First-principles data

- HgIn2Te4 [I-42m]: LAK K0 26 GPa [measured: bulk modulus 29.9 GPa (defect stannite, single crystal, 77 K or room temperature, ultrasonic pulse superposition)]
- CaMgSiO4 olivine: PBEsol, Reuss's bound at 300 K, on the crystal relaxed again in that K0 100 GPa [measured: bulk modulus 113 GPa (monticellite, 300 K)]
- CaZn2 [Imma, no. 74]: LAK K0 47 GPa
- cubic Y2O3 [Ia-3, no. 206]: optB86b-vdW K0 145 GPa [measured: bulk modulus 150 GPa (cubic)]
- zinc-blende AlSb: BEEF-vdW K0 48 GPa [measured: bulk modulus 57 GPa (zincblende, EDXD)]
- corundum (Al2O3): BLYP K0 223 GPa [measured: bulk modulus 251 GPa (corundum)]
- monoclinic ZrO2 [P21/c]: r²SCAN+D3 K0 175 GPa [measured: bulk modulus 159 GPa (powder, 298 K, synchrotron X-ray diffraction under hydrostatic pressure)]
- Ba2YCu4O8 [Cmmm, no. 65]: PBE+D3, Reuss's bound, as under hydrostatic pressure K0 107 GPa [measured: bulk modulus 106 GPa (Birch equation fit to low-pressure data, with B'=39, neutron diffraction under pressure)]
- half-Heusler ZrNiSn [F-43m, no. 216]: revPBE K0 116 GPa
- CsTi3Bi5 [P6/mmm]: optB86b-vdW K0 31 GPa
- ScAlO3 perovskite [Pnma, no. 62]: B3LYP K0 217 GPa [measured: bulk modulus 218 GPa (isothermal equation of state from diffraction to 5.2 GPa)]
- DyVO4 [I41/amd]: rVV10 K0 136 GPa [measured: bulk modulus 140 GPa (from the elastic constants)]